First-principles data

With DFT-LDA, we obtain for IrTiSc (Pnma) a calculated band gap of 0.00 eV. Calculations on a (111)-oriented surface of Ir$_{3}$Cr (Pm$\bar{3}$m) (4.4 Å thin film) with BLYP yield a net moment of 0.31 μB/atom. Calculations on the (311) surface of CaF2 (Fm-3m) (11.5 Å film) with GGA-PBEsol yield a calculated smallest direct gap of 5.919 eV. In experiments on bulk CaF2 (Fm-3m), the smallest direct gap is 12.1 eV (far-UV reflectance). With PBEsol+DMFT, we obtain for the neutral point defect V$_{\mathrm{Mn}}$ in HgMnSe$_{2}$ (P6$_{3}$/mmc) (32-site supercell) a largest lasting moment of a d shell in the paramagnet of 3.132 μB and a largest instantaneous moment of a d shell of 3.372 μB. Calculations on sulfur replacing phosphorus (next to 2 Ga and 2 In) in In2GaAlP4 (Amm2, No. 38) (site fraction 1/24) with GGA-PBEsol (remark: doubtful) yield a substitution energy of 0.18 eV. Calculations on a (0001)-oriented surface of lanthanum oxide (La$_{2}$O$_{3}$) (R$\bar{3}$c) (5.1 Å thin film) with r²SCAN+D4 yield a surface energy of 1.06 J/m2. Calculations on AlNiIrY$_{2}$ (Imm2) with GGA-PBEsol yield a volume of 19.0 Å³/atom. Calculations on the point defect Ni$_{\mathrm{Ag}}$ (site 2 of 2) in GaAg$_{2}$BO$_{4}$ (I$\bar{4}$) (doped with 12.5% nickel) with GGA-PBEsol yield a net spin moment of the cell of 1.032 μB and a largest spin moment on one atom of 1.005 μB. With GGA-PBEsol, we obtain for ZnCu$_{2}$GeSTe$_{3}$ (Cm) a density of states within about 0.4 eV of the Fermi level of 0.151 states/eV per atom. With WC, we obtain for a neutral Sr interstitial in Ba2Sr2Cu (P4/mmm) (30-atom cell) (remark: doubtful: the cell, or its vacuum, may be too small for this result) a density of states within about 0.4 eV of the Fermi level of 1.069 states/eV per atom. With GGA-PBEsol, we obtain for a (100)-oriented surface of TlCs$_{2}$Cl$_{5}$ (I4mm) (19.3 Å thin film) an electron affinity of 4.92 eV. With GGA-PBEsol, we obtain for a (110)-oriented surface of ZnRhScMg (F$\bar{4}$3m) (6.8 Å thin film) a density of states within about 0.2 eV of the Fermi level of 0.753 states/eV per atom. Calculations on W$_{2}$Ta$_{2}$SSe$_{7}$ (P3m1) with optB88-vdW yield a density of states within about 0.4 eV of the Fermi level of 0.371 states/eV per atom. With GGA-PBEsol, we obtain for the (10-10) surface of BaAu5 (P6/mmm) (8.0 Å film) a surface energy of 1.13 J/m2. Calculations on a (10$\bar{1}$1)-oriented surface of Sn$_{4}$AuPd$_{2}$ (R$\bar{3}$m) (3.7 Å thin film) with vdW-DF-cx (remark: doubtful: it includes the strain energy of another functional's geometry) yield a surface energy of 0.89 J/m2. Calculations on a (010)-oriented surface of HgPb$_{2}$O$_{2}$Cl$_{2}$ (C2/m) (9.7 Å thin film) with sX-LDA yield an ionization energy of 6.51 eV.